DFT results

Formula, Space group, Functional, Mean atomic volume [Å³/atom], experiment
LiFe2Al3, No. 47, DFT-r2SCAN, 13.1, -
SrInSn2, No. 123, DFT-r2SCAN, 28.3, -
Hf2NH, No. 156, DFT-r2SCAN, 11.9, -
antimony trifluoride (SbF3), No. 11, r2SCAN+D3, 15.6, SbF3 (Ama2): volume = 16.76 Å³/atom (diffraction)